Computed values

Compound  Space group  Case  experimental value  Functional  Result
Ta2O5  Pmmn  -  Ta2O5 (Amm2): band gap = 4.0 eV (powder, diffuse reflectance)  HSE06@PBE  theoretical lowest direct bandgap 4.543 eV
InGaPSb(112̄0) surface  #160  8.5 Å film  -  PBE+D3  theoretical lowest direct bandgap 0.995 eV
lead zirconate titanate 50/50  #99  point defect N_O (next to 1 Zr), 1 in 24  -  DFT (r2SCAN)  largest on-site spin moment 0.546 μB
GaAl3P2Sb2  R3m  (11-20) surface, 8.3 Å film  -  DFT (PBE)  electron affinity 4.13 eV
cobalt monoaluminide(112̄0) surface  #166  6.8 Å film  -  DFT-LDA  DOS near E_F (about ±0.2 eV) 1.106 states/eV per atom; near-E_F spin polarization -42.79 %; largest on-site spin moment 0.934 μB
YSeH  #187  neutral point defect V_Se, 24-atom cell, from the pure elements  -  DFT (PBEsol)  formation energy 4.20 eV
MgLu₂  #155  -  -  PET-MAD-S 1.6 (machine-learned potential)  elastic tensor component C44 15.15 GPa; highest Γ-point phonon frequency of the simulation cell 198.1 cm⁻¹; Poisson's ratio (Voigt–Reuss–Hill average) 0.374; longitudinal wave speed c_L in a polycrystal 2.769 km s⁻¹; S-wave velocity of the polycrystalline material 1.242 km s⁻¹; Debye temperature from elastic wave velocities 139.8 K
Pt₃Al(101) surface  #140  8.9 Å film  -  DFT (PBE)  DOS near E_F (about ±0.2 eV) 0.868 states/eV per atom
Y3Lu2AlO9  P31m  -  -  DFT (PBEsol)  heat of formation -3.50 eV per atom
SiSn  #119  point defect Ga_Sn (next to 2 Si and 2 Sn), 16.7% Ga  -  DFT (PBEsol)  DOS near E_F (about ±0.4 eV) 0.188 states/eV per atom
Zr₂S₃Se  #156  neutral point defect Zrᵢ, 24-atom cell  -  revTPSS  DOS near E_F (about ±0.4 eV) 0.462 states/eV per atom
AlB2-type titanium diboride  #191  vanadium-for-titanium substitution, 1 in 8  -  DFT (r2SCAN)  a-axis lattice constant 3.019 angstrom; unit-cell parameter c 3.196 angstrom; average distance from the dopant site to its 12 nearest neighbors 2.354 angstrom; relative change in volume per atom -1.191 %